Calculated properties

| Compound | Space group | System | Functional | Remark | Result | experiment |
|---|---|---|---|---|---|---|
| α-quartz germanium oxide | - | (0001) slab, 9.6 Å thick layer | DFT (r2SCAN) | - | IP 8.72 eV | - |
| nickel (Ni) | I4/mmm, No. 139 | - | MEAM (force field) | - | atomic volume 10.9 Å³/atom | Ni (Fm-3m): volume 10.94 Å³/atom (293 K, diffraction) |
| schafarzikite-type NiSb<sub>2</sub>O<sub>4</sub> | - | - | DFT (PBE) | not the ground state | lattice parameter along the a axis 8.466 Å; lattice constant c 6.081 Å | a = 8.37, c = 5.92 Å (PbPb2O4 type) |
| BaSrCa<sub>2</sub>F<sub>8</sub> | P2/m, No. 10 | - | PW91 | doubtful | harmonic average of the effective mass of holes over crystal directions 3.491 m_e | - |
| GeSiN<sub>2</sub>O | Cm, No. 8 | (010) slab, 9.0 Å thick layer | DFT (PBE) | - | CBM depth below vacuum 4.82 eV | - |
| ordered Ge<sub>0.4</sub>Si<sub>0.6</sub> | C2/m, No. 12 | - | AM05 | - | computed energy gap 0.52 eV | - |
| zinc-blende Si<sub>0.5</sub>Ge<sub>0.5</sub> | - | (110) slab, 4.0 Å slab, dangling bonds saturated with H | DFT-LDA | - | CBM depth below vacuum 3.08 eV | - |
| Y<sub>2</sub>ScAl<sub>5</sub>N<sub>8</sub> | P1, No. 1 | - | DFT (PBEsol) | - | crystal density 4.654 g/cm^3; mean nearest-neighbour distance 2.042 Å; lattice parameter along the a axis 5.271 Å; unit-cell parameter b 6.087 Å; lattice constant c 6.290 Å; avg. distance from Sc to its 6 NNs 2.203 Å | - |
| tritin tetraoxide (Sn<sub>3</sub>O<sub>4</sub>) | P4<sub>2</sub>/mbc, No. 135 | - | DFT (PBEsol) | - | atomic volume 16.6 Å³/atom | - |
| IrCuAl<sub>4</sub> | I422, No. 97 | (100) slab, 12.1 Å thick layer | DFT (PBE) | - | mean nearest-neighbour distance 2.509 Å; geometric slab thickness excluding atomic radii 10.89 Å; shortest interatomic contact 2.449 Å | - |
| PbMg<sub>2</sub>S<sub>3</sub>O<sub>12</sub> | P6<sub>3</sub>/m, No. 176 | - | LAK | - | effective mass of electrons 1.50 m_e | - |
| Na<sub>2</sub>LiN<sub>3</sub>O<sub>6</sub> | Imm2, No. 44 | (010) slab, 15.4 Å thick layer | DFT (PBEsol) | - | CBM depth below vacuum 2.89 eV | - |
| CoFe | - | (110) film, about 10 Å thick, with Ag for the outermost Fe | DFT (PBEsol) | - | net spin moment 1.62 μB/atom | - |
| ordered MoSe<sub>1.5</sub>S<sub>0.5</sub> | - | atomically thin sheet | rSCAN | doubtful | CBM depth below vacuum 3.75 eV | - |
| BeCdSi<sub>2</sub>P<sub>4</sub> | I-4, No. 82 | neutral missing beryllium atom (V<sub>Be</sub>), relative to the pure elements, supercell of 32 atoms | SevenNet-0 (machine-learned potential) | - | E<sub>f</sub> 1.78 eV | - |
| Sc<sub>3</sub>InAl<sub>2</sub>N<sub>6</sub> | C2, No. 5 | neutral missing aluminum atom (V<sub>Al</sub>) (site 2 of 2), 36-site supercell | DFT (r2SCAN) | - | mean radial displacement of the defect's first coordination shell (positive outward) 0.169 Å; maximum atomic displacement in the host lattice 0.192 Å | - |